DFT results

Q: What does PET-OMAD-S+D3(BJ) (machine-learned potential) give for ordered AlP0.8As0.2 in #82?
A: The E_f is -0.5 eV/atom.

Task: estimate the SevenNet-0 (machine-learned potential) result for NbTiZrN3 in #44.
Answer: frequency of the lowest Γ-point optical mode (negative values denote imaginary frequencies) 65.65 cm-1

Q: What does DFT-LDA give for a neutral Cu interstitial in SnGe in P3m1 (24-atom cell)?
A: The D(E) averaged from about 0.4 eV below to about 0.4 eV above E_F is 0.127 states/eV per atom.

Q: What does DFT (PBE) give for a neutral H interstitial in Ti5Ge3 in P63/mcm (32-atom cell)?
A: The D(E) averaged from about 0.4 eV below to about 0.4 eV above E_F is 0.805 states/eV per atom.

Measurements on bulk SiO2 (P42/mnm) find an optical gap of 8.75 eV (single crystal, 290 K, optical absorption threshold).
Q: What does HSE06@PBE give for a (110) slab of orthorhombic tridymite (SiO2) in #20 (4.4-Å-thick slab)?
A: The computed smallest valence-to-conduction band gap at the same k-point is 7.242 eV.

Q: What does r2SCAN meta-GGA give for ordered FeTe0.5Se1.5 in #6?
A: The ρ is 7.457 g cm⁻³, the nearest-neighbor distance averaged over all atoms is 2.396 Å, the a-axis lattice constant is 4.912 Å, the lattice parameter b is 3.667 Å, the lattice parameter c is 5.890 Å and the cell angle beta (conventional cell) is 91.45 °.

Q: What does DFT (PBE) give for the ordered Sn0.5Ge0.5O2(100) surface in #113 (9.3-Å-thick slab)?
A: The conduction band minimum below the vacuum level is 6.4 eV.

Q: What does PET-MAD-S 1.6 (machine-learned potential) give for the B1 ScP(001) surface (15.8-Å-thick slab)?
A: The E_surf is 0.9 J/m².